First-principles data

| crystal | symmetry | experimental value | method | volume [Å³ per atom] |
|---|---|---|---|---|
| rock-salt ZrC | Fm-3m | volume 12.98 Å³/atom (298 K, diffraction) | LDA | 12 |
| Na2BeO2 | I4/mmm | Na2BeO2 (P21): volume 11.89 Å³/atom (diffraction) | SevenNet-l3i5 (machine-learned potential) | 13 |